Simulation summary

Q: What does DFT-PBE give for Al<sub>2</sub>Mg (Fd-3m, no. 227)?
A: The atomic volume is 19.0 Å3/atom.

Measurements on AlN (P63mc) find a bulk modulus of 200 GPa.
Task: estimate the PET-MAD-S 1.6+D3(BJ) (machine-learned potential) result for AlN (aluminum nitride).
Answer: incompressibility 199 GPa

Experiment gives SiO2 (P42/mnm) an optical gap of 8.75 eV (single crystal, 290 K, optical absorption threshold).
Q: What does WC give for α-cristobalite silica?
A: The calculated direct gap E<sub>g</sub>,dir is 5.745 eV.

Q: What does DFT-PBEsol give for Au<sub>4</sub>Li<sub>12</sub>O<sub>11</sub>S (Amm2, no. 38) (+0.75% uniaxial deformation along [010])?
A: The unit-cell parameter a is 3.652 Å, the unit-cell edge length b is 13.06 Å, the cell length c is 13.08 Å, the mass density is 5.745 g cm⁻³, the average nearest-neighbor distance is 1.947 Å and the min. Au–1NN distance is 1.984 Å.

Task: estimate the HSEsol result for a sheet of InSbSeTe<sub>2</sub>.
Answer: calculated direct gap E<sub>g</sub>,dir 1.205 eV

Task: estimate the DFT-PBEsol result for Cu<sub>3</sub>Ni<sub>2</sub> (I4/mmm, no. 139) (+2% uniaxial deformation along [110]).
Answer: atomic volume 10.9 Å3/atom

Q: What does DFT-PBEsol give for ordered In<sub>0.5</sub>Al<sub>0.5</sub>Bi (R3m, no. 160) (+0.8% isotropic strain within the (0001) plane)?
A: The ε<sub>⊥</sub> (normal to the (0001) plane) is -0.532 %.

Q: What does SevenNet-l3i5 (machine-learned potential) give for CGeSiSn (P3m1, no. 156) (remark: doubtful: it includes the strain energy of another functional's geometry)?
A: The E<sub>f</sub> is 0.47 eV atom⁻¹.

Task: estimate the HSEsol result for O<sub>3</sub>PbRu (Imma, no. 74).
Answer: calculated energy gap 0.00 eV

Task: estimate the SevenNet-0 (machine-learned potential) result for GaO<sub>8</sub>ScTa<sub>2</sub> (Imm2, no. 44) (remark: without LO-TO splitting).
Answer: maximum zone-center phonon frequency (no LO-TO splitting) 806 cm-1

Task: estimate the WC result for AgCu<sub>2</sub>Sn (Fm-3m, no. 225) (+0.75% isotropic strain within the (001) plane).
Answer: calculated energy gap 0.00 eV

Q: What does PBEsol0 give for GeMg<sub>2</sub>O<sub>6</sub>Ti (R3, no. 146)?
A: The calculated direct gap E<sub>g</sub>,dir is 5.795 eV.

Q: What does TPSS give for AlBa<sub>2</sub>OsS<sub>6</sub> (Fm-3m, no. 225)?
A: The atomic volume is 21.6 Å3/atom.

Q: What does r2SCAN+D3(BJ)-ATM give for BiCl<sub>4</sub>Cu (C2/m, no. 12) (remark: doubtful)?
A: The electron effective mass m* is 0.72 mₑ.

Task: estimate the r2SCANh result for Ge<sub>2</sub>N<sub>8</sub>Si<sub>2</sub>SnZr (Pm, no. 6) ((010) biaxial strain, ε<sub>∥</sub> = +3%, ε<sub>⊥</sub> = 0).
Answer: calculated direct gap E<sub>g</sub>,dir 2.459 eV

Task: estimate the WC result for CdCuO<sub>4</sub>Zn<sub>2</sub> (Amm2, no. 38).
Answer: calculated energy gap 0.00 eV

Q: What does DFT-PBE give for Pt<sub>6</sub>SnZn (P4/mmm, no. 123) (-1.2% uniaxial deformation along [001])?
A: The atomic volume is 15.9 Å3/atom.

In experiments on unstrained Fe0.5Ni0.5 (alloy, Fm-3m), the ordered moment is 2.6 μB (for Fe, neutron diffraction and magnetometry).
Q: What does DFT (LDA) give for L10 FeNi (P4/mmm, no. 123) (+3% isotropic strain within the (110) plane)?
A: The average DOS within approximately ±0.2 eV of the Fermi level is 0.823 states/eV per atom, the mean carrier speed at the Fermi energy is 3.641 10⁵ m/s, the spin polarisation in the vicinity of the Fermi level is -11.32 %, the maximum spin magnetic moment on a single atom is 2.316 μB, the total energy per atom referenced to zero strain is 13.60 meV per atom and the half-trace of the in-plane stress tensor (compression negative) is 6.310 GPa.

Task: estimate the r2SCAN+D3(BJ) result for ReMo3S4Te4 (Pm, No. 6).
Answer: atomic volume 21.3 Å3/atom

Task: estimate the SevenNet-0 (machine-learned potential) result for HfS<sub>8</sub>Si<sub>2</sub>Sn (Pmmm, no. 47) (remark: without LO-TO splitting).
Answer: maximum zone-center phonon frequency (no LO-TO splitting) 437 cm-1

Task: estimate the DFT (LDA) result for Cd<sub>2</sub>S<sub>2</sub>SeZn (P3m1, no. 156) ((0001) biaxial strain, ε<sub>∥</sub> = +2.25%, ε<sub>⊥</sub> = 0).
Answer: electron effective mass m* 0.08 mₑ

When FePd (L1_0, P4/mmm) at ambient pressure is measured, a = 2.73, c = 3.73 Å (small primitive tetragonal cell).
Q: What does DFT-PBEsol give for L10 FePd (P4/mmm) (at 10 GPa)?
A: The unit-cell parameter a is 2.630 Å, the cell length c is 3.652 Å, the mass density is 10.67 g cm⁻³ and the average nearest-neighbor distance is 2.606 Å.

Q: What does DFT-PBEsol give for Cd<sub>2</sub>F<sub>6</sub>Hg (P-3m1, no. 164) (+3% isotropic strain within the (0001) plane) (remark: doubtful)?
A: The hole conductivity effective mass (directional harmonic mean) is 7.810 mₑ.

Q: What does PBE+U give for Ag<sub>4</sub>Gd<sub>3</sub>Ge (I4/mcm, no. 140)?
A: The total magnetic moment per atom is 2.77 μB/atom.